DFT results

TiNbRu2 (P4/mmm) | DFT (r2SCAN) | volume 15.0 Å^3/atom
VNiRuGa (I-4m2) | DFT (r2SCAN) | volume 12.7 Å^3/atom
Rb2Tl2S3 (C2/m) | r²SCAN+rVV10 | volume 34.2 Å^3/atom
Pt2GeSi (Pmc2_1) | DFT (r2SCAN) | volume 15.8 Å^3/atom
manganese chromate (MnCrO4) (P2_1/c) | r²SCAN+U | volume 12.5 Å^3/atom; vs experiment: MnCrO4 (Cmcm): volume 12.84 Å³/atom (298 K, diffraction)
Lu3TaO7 (Pnma) | DFT (r2SCAN) | volume 12.7 Å^3/atom
Na2AgSnBr5 (Cmc21) | r²SCAN+rVV10 | volume 29.4 Å^3/atom
Co3Pd4 (C2/m) | DFT (r2SCAN) | volume 13.5 Å^3/atom
Sn3AsTe2 (C2/c) | r²SCAN+rVV10 | volume 28.6 Å^3/atom
NdPtSb (P6_3mc) | DFT (r2SCAN) | volume 24.4 Å^3/atom
CaY2Si3O10 (P-1) | DFT (r2SCAN) | volume 12.4 Å^3/atom
Tl2CrBr4 (I4/mmm) | r²SCAN+U+rVV10 | volume 31.4 Å^3/atom